First-principles data

* VNbCN in P4/mmm, +2.4% biaxial strain in the (001) plane, other dimensions held: GGA-PBEsol calculated band gap 0.00 eV
* hcp Ni in P63/mmc, (11-20) biaxial strain, ε = -1.6%: GGA-PBE calculated band gap 0.00 eV [lab value: unstrained Ni (phase not stated): band gap = 0 eV (a metal, no gap)]
* LaAgO2 in R-3m, at 10 GPa: DFT-LDA calculated band gap 2.79 eV
* GaPO4 in I-4: MS2 calculated band gap 5.29 eV [lab value: GaPO4 (P3121): band gap = 7.1 eV]
* cubic perovskite KNbO3, external pressure of 6 GPa: GGA-PBEsol calculated band gap 1.56 eV
* Ta3W2C5 in I4/mmm, (001) biaxial strain, ε = +1.6%: GGA-PBE calculated band gap 0.00 eV
* MnFeGe4 in I422, -2% biaxial strain in the (100) plane: GGA-PBEsol calculated band gap 0.00 eV
* ordered Ta0.5Nb1.5Mo in P-3m1, +0.75% shear, axes [0001] and [1-100]: GGA-PBEsol calculated band gap 0.00 eV